{"formula": "hexagonal close-packed aluminum", "xc": "EAM (force field)", "Voigt–Reuss–Hill shear modulus [GPa]": 24.47, "Young's modulus (Voigt–Reuss–Hill average) [GPa]": 66.73, "C11 [GPa]": 129.2, "C12 [GPa]": 70.37, "C13 [GPa]": 53.00, "C33 [GPa]": 123.6, "experiment": "Al (Fm-3m): shear modulus = 25 GPa (approximate); Al (fcc, Fm-3m): Young's modulus = 68.9 GPa"}
{"formula": "CuYCl4", "sg": "P2/m", "xc": "PBE+D3(BJ)", "remark": "doubtful", "CBM effective mass [mₑ]": 1.34}
{"formula": "ordered In0.5Ga0.5", "sg": "C2/m", "xc": "DFT (PBEsol)", "volumetric mass density [g/cm^3]": 6.914, "average distance from each atom to its closest neighbor [angstrom]": 2.961, "length of lattice vector a [angstrom]": 5.683, "b [angstrom]": 3.469, "lattice parameter c [angstrom]": 4.799, "cell angle beta (conventional cell) [deg]": 110.5}
{"formula": "cubic lead hafnate", "sg": "Pm-3m", "xc": "DFT (PBE)", "CBM effective mass [mₑ]": 0.28}
{"formula": "ordered Ga0.5Al0.5N", "sg": "P3m1", "case": "-2% equibiaxial strain in (0001)", "xc": "DFT (PBEsol)", "εzz (z normal to the (0001) plane) [%]": 1.027}
{"formula": "ZrSiC2", "sg": "P63mc", "case": "+1.5% equibiaxial strain in (0001)", "xc": "DFT-LDA", "mh* (harmonic average over directions) [mₑ]": 0.858}
{"formula": "MnVO4", "sg": "Cmcm", "case": "+3% uniaxial deformation along [100]", "xc": "DFT-LDA", "N(E) within ~0.4 eV of EF [states/eV per atom]": 0.428, "spin polarisation near the Fermi level [%]": -67.28, "largest local spin magnetic moment μ_spin [Bohr magnetons]": 1.955, "E_strained − E_unstrained [meV/atom]": 5.126, "uniaxial stress (+ tensile, − compressive) [GPa]": 5.304}
{"formula": "KHgI3", "sg": "Pm-3m", "xc": "r2SCAN meta-GGA", "volumetric mass density [g/cm^3]": 4.814, "average distance from each atom to its closest neighbor [angstrom]": 3.238, "length of lattice vector a [angstrom]": 5.981, "⟨d⟩ from the Hg site to its 6 NNs [angstrom]": 2.991}
{"formula": "double perovskite barium iron molybdate", "sg": "Fm-3m", "case": "-0.75% uniaxial deformation along [111]", "xc": "DFT (PBEsol)", "magnetic moment per atom [Bohr magnetons per atom]": 0.40, "experiment": "unstrained Ba2FeMoO6 (Fm-3m): saturation moment per atom = 0.372 μB (polycrystal, 10 K, SQUID magnetometry)"}
{"formula": "LaY4N5", "sg": "R-3m", "xc": "DFT (PBE)", "remark": "doubtful: the gap is so narrow that the bands may be inverted", "CBM effective mass [mₑ]": 0.15}
{"formula": "MgTiCo6C2", "sg": "P4/mmm", "xc": "DFT (PBEsol)", "remark": "doubtful: the average over energy may be far from the value at the Fermi level itself, and can even change the other way", "N(E) within ~0.2 eV of EF [states/eV per atom]": 0.441}
{"formula": "rock-salt lanthanum arsenide", "sg": "Fm-3m", "case": "-1% equibiaxial strain in (110)", "xc": "DFT (PBE)", "volume [Å³/atom]": 29.3, "experiment": "unstrained LaAs (Fm-3m): volume = 29.09 Å³/atom (diffraction)"}
{"formula": "Ga6Se5S", "case": "two-dimensional structure", "xc": "DFT (PBEsol)", "average distance from each atom to its closest neighbor [angstrom]": 2.412, "distance between the outermost atomic planes [angstrom]": 4.819, "length of lattice vector a [angstrom]": 6.427, "⟨d⟩ from the Ga site to its 4 NNs [angstrom]": 2.436}
{"formula": "Pb4Sn3Te7", "sg": "C2/m", "xc": "DFT (PBE)", "mh* (harmonic average over directions) [mₑ]": 0.088}
{"formula": "beta-lithium gallate", "case": "+1% equibiaxial strain in (010)", "xc": "PET-OMat-S (machine-learned potential)", "E_strained − E_unstrained [meV/atom]": 1.143, "average in-plane stress (tensile positive) [GPa]": 1.619}
{"formula": "CrTaC2", "sg": "P4/mmm", "xc": "r2SCAN+rVV10", "N(E) within ~0.2 eV of EF [states/eV per atom]": 0.217, "⟨vF⟩ [10⁵ m/s]": 5.889, "spin polarisation near the Fermi level [%]": 22.73, "largest local spin magnetic moment μ_spin [Bohr magnetons]": 2.269}
{"formula": "ordered ZnSe0.5Te0.5", "sg": "P3m1", "xc": "PET-MAD-S 1.6 (machine-learned potential)", "incompressibility [GPa]": 53}
{"formula": "GaSbPAs", "sg": "R3m", "xc": "MACE-MPA-0 (machine-learned potential)", "E_f [eV/atom]": -0.03}
{"formula": "MnFeTe2", "sg": "P-3m1", "xc": "DFT (PBEsol)", "N(E) within ~0.2 eV of EF [states/eV per atom]": 0.581, "spin polarisation near the Fermi level [%]": 7.12, "largest local spin magnetic moment μ_spin [Bohr magnetons]": 3.415}
{"formula": "YLuTa2O8", "sg": "P2", "case": "+1.2% biaxial strain in the (010) plane", "xc": "MACE-MPA-0+D3(BJ) (machine-learned potential)", "volume [Å³/atom]": 12.2}
{"formula": "Ti4NbN5", "sg": "C2/m", "case": "+1% biaxial strain in the (010) plane", "xc": "SevenNet-l3i5 (machine-learned potential)", "E_strained − E_unstrained [meV/atom]": 2.977, "average in-plane stress (tensile positive) [GPa]": 4.850}
{"formula": "SrBi3", "sg": "Pm-3m", "case": "using the CaBi3 cell parameters", "xc": "PET-MAD-S 1.6 (machine-learned potential)", "Voigt–Reuss–Hill shear modulus [GPa]": 11.85, "Young's modulus (Voigt–Reuss–Hill average) [GPa]": 33.22, "C11 [GPa]": 62.88, "C12 [GPa]": 52.74, "C44 [GPa]": 20.69, "Voigt-Reuss-Hill Poisson ratio ν_VRH": 0.401}
{"formula": "RbPbIClBr", "sg": "Pmmm", "case": "using the CsPbIClBr cell parameters", "xc": "DFT (PBEsol)", "average distance from each atom to its closest neighbor [angstrom]": 3.157, "⟨d⟩ from the Rb site to its 12 NNs [angstrom]": 4.202}
{"formula": "rock-salt PbTe", "sg": "Fm-3m", "xc": "PET-OMat-S (machine-learned potential)", "volume [Å³/atom]": 35.5, "experiment": "volume = 29.18 Å³/atom (diffraction)"}
{"formula": "HfSnS3Se", "sg": "P3m1", "case": "-1.2% uniaxial strain along [1-100]", "xc": "HSE06 hybrid DFT", "theoretical electronic band gap [eV]": 1.10}
{"formula": "MgSnO2", "sg": "Pmm2", "xc": "DFT (PBE)", "volumetric mass density [g/cm^3]": 3.733, "average distance from each atom to its closest neighbor [angstrom]": 2.062, "length of lattice vector a [angstrom]": 5.549, "b [angstrom]": 5.555, "lattice parameter c [angstrom]": 10.10}
{"formula": "Zr2WTiSi4", "sg": "Pm", "case": "-1.6% uniaxial deformation along [100]", "xc": "vdW-DF-C09", "N(E) within ~0.2 eV of EF [states/eV per atom]": 0.554}
{"formula": "ordered Ta0.5Nb0.5C", "sg": "Imm2", "xc": "DFT (PBEsol)", "vt (polycrystal) [km s⁻¹]": 3.420, "elastic-constant Debye temperature TD [K]": 507.1}
{"formula": "La4Y2O9", "sg": "R3", "case": "-1% equibiaxial strain in (0001)", "xc": "DFT (PBE)", "theoretical Eg^dir [eV]": 4.187}
{"formula": "Gd4CoIn", "sg": "F-43m", "xc": "PBE+U", "E_f [eV/atom]": -0.25}
{"formula": "FePtNi6", "sg": "Pmm2", "case": "-0.5% biaxial strain in the (001) plane", "xc": "MACE-MPA-0 (machine-learned potential)", "E_strained − E_unstrained [meV/atom]": 0.640, "average in-plane stress (tensile positive) [GPa]": -1.762}
{"formula": "ZrTeSe", "sg": "P3m1", "xc": "DFT-LDA", "E_f [eV/atom]": -1.12}